Crystal & Symmetry & System & Theory & Remark & Result & lab value \\
\hline
Th3CeO8 & R-3m, No. 166 & - & HSE06 & - & formation energy -3.88 eV atom⁻¹ & - \\
Zn4MgS5 & Cmc21, No. 36 & - & r2SCAN & - & computed minimum direct band gap 3.02 eV & - \\
Bi4Y5Te & I4/m, No. 87 & - & r²SCAN+rVV10 & - & mass density 7.61 g/cm³; decomposition energy (negative if stable) 1 meV/atom; cohesion energy 4.69 eV atom⁻¹; total DOS at the Fermi energy 0.23 per eV per atom & - \\
ScGd3O6 & Cmc21, No. 36 & - & r²SCAN+rVV10 & - & formation energy -3.77 eV atom⁻¹ & - \\
La2GeS & I41/amd, No. 141 & (100) surface plane & r2SCAN & - & work function φ 3.22 eV & - \\
MgAg2GeTe4 & I-4, No. 82 & (101) surface plane & r2SCAN & may be polar & surface energy σ 0.33 J/m² & - \\
BeDyCsTe3 & Cmcm, No. 63 & - & PBEsol, with HSE06's band energies & - & hole transport relaxation time τh 8 fs; p-type Seebeck coefficient magnitude predicted by that model for 10¹⁸ carriers/cm³ 460 μV K⁻¹; density of states effective mass m*d of holes from HSE06 bands 0.77 m₀; weighted hole mobility μw,h 22 cm2/V·s & - \\
La4CaN4 & I4/m, No. 87 & - & r2SCAN & - & mass density 5.91 g/cm³; decomposition energy (negative if stable) 33 meV/atom; cohesion energy 5.43 eV atom⁻¹; total DOS at the Fermi energy 0.26 per eV per atom & - \\
Al2CS & I-42d, No. 122 & - & evGW0 & - & computed Eg 3.08 eV & - \\
MoFeLiO4Cl & P21/m, No. 11 & - & Boltzmann equation in r²SCAN+U & - & mean relative phonon linewidth at 300 K (BTE, r2SCAN+U) 10.9 % & - \\
CaNb2O4 & Pbcn & - & r2SCAN & - & formation energy -2.91 eV atom⁻¹ & - \\
In3Co & P42/mnm, No. 136 & - & revTPSS & - & formation energy -0.04 eV atom⁻¹ & - \\
BeHg3Se4 & I-42m, No. 121 & - & HSE06 with spin-orbit coupling & - & computed Eg 0.68 eV & - \\
BaNi2(AsO4)2 & R-3 & - & r²SCAN+U & - & volume 12.9 Å^3/atom & volume = 12.82 Å³/atom (diffraction) \\
ScSe2 & C2/m, No. 12 & - & r2SCAN & - & mass density 4.59 g/cm³; decomposition energy (negative if stable) 58 meV/atom; cohesion energy 4.61 eV atom⁻¹ & - \\
Co10Ge3O16 & R-3m & - & r²SCAN+U+rVV10 & - & maximum local magnetic moment 2.62 μB; μ_0M_s 0.47 T; FM stabilisation energy against the most favourable competing order -38 meV per magnetic atom & - \\